[an estimate of Ce³⁺'s light (PBEsol ΔSCF and a learned potential's force constants)] CaAl₂O₄ (P2₁/m): estimated Ce³⁺ Stokes shift = 0.16 eV, estimated bandwidth of each component of the Ce³⁺ emission doublet at 300 K = 176 meV